DFT results

| formula | symmetry | case | method | result | observed |
|---|---|---|---|---|---|
| SrB2S4 | R-3 | - | HSE06 | lattice parameter a 8.665 angstrom; lattice constant c 22.20 angstrom; ρ 2.459 g cm⁻³; average nearest-neighbor distance ⟨dNN⟩ 1.982 angstrom; shortest B–X distance (X in the first shell) 1.786 angstrom; longest B–X distance (X = first-shell neighbor) 1.807 angstrom | a = 8.605, c = 21.542 Å (diffraction) |
| triclinic IrPd2Ge4 | P-1, triclinic | uniaxial [001] strain of +1% | r2SCAN | lattice parameter a 3.270 angstrom; b lattice parameter 6.414 angstrom; lattice constant c 6.387 angstrom; ρ 9.870 g cm⁻³; average nearest-neighbor distance ⟨dNN⟩ 2.511 angstrom; shortest Ge–X distance (X in the first shell) 2.495 angstrom | - |